Simulation summary

With r²SCAN, we obtain for a neutral vacancy on the tin sublattice in palladium tin arsenide Pd2SnAs (P21/c) a change in total supercell magnetisation on introducing a vacancy of 0.00 μB.
Calculations on intermetallic Sc2AuAl3 (Pmm2) with r2SCAN+rVV10 yield a bulk modulus K of 100 GPa.
When CdTiO3 (phase not stated) is measured, the band gap is 2.8 eV. Calculations on the cadmium titanium oxide CdTiO3 (Pna21) with HSE06 yield a calculated band-gap energy of 3.9 eV.
In experiments on BiCuOSe (P4/nmm), the hole mass is 0.8 m_e (polycrystal, 298 K, density-of-states, undoped, single parabolic band analysis with acoustic phonon scattering, Seebeck and carrier concentration). With HSE06 with spin-orbit coupling where it matters, averaged at 300 K, over all directions, we obtain for BiCuOSe (P4/nmm) a HSE06 mean hole effective mass mh* of 0.76 m0.
In the lab, ZrTe (P-6m2) shows a volume of 23.63 Å³/atom (diffraction). With r2SCAN+D4, we obtain for the zirconium telluride ZrTe (P4/nmm) an atomic volume of 26 Å^3/atom.
Calculations on intermetallic SrCu2Al3 (P6/mmm) with r2SCAN+rVV10 yield an atomic volume of 18 Å^3/atom.
Calculations on the magnesium zinc antimonide MgZn3Sb3 (R-3) with r2SCAN+rVV10 yield a mass per unit volume of 5.82 g cm⁻³, an E_hull (compound itself excluded from the hull) of 45 meV atom⁻¹, an atomisation energy per atom of 2.29 eV/atom and a total DOS at the Fermi energy of 0.28 per eV per atom.
With r²SCAN, we obtain for Zn3(AsO4)2(011) surface (P21/c) a valence band maximum below the vacuum level of 7.8 eV.
Calculations on ordered Bi2Te0.5S2.5(001) surface (C2/m) with r2SCAN+rVV10 yield a valence band maximum below the vacuum level of 5.9 eV.
Calculations on CaCu5-type GdCo5 with r²SCAN yield an E_f of -0.1 eV/atom.
With r²SCAN, we obtain for LaSbS3 (P21/c) a shear modulus of 11 GPa and a tensile modulus of 26 GPa.
Calculations on ordered Hg0.5Cd1.5AsBr (Pmma) with r²SCAN yield a net magnetic moment μ of 0.0 μB/atom.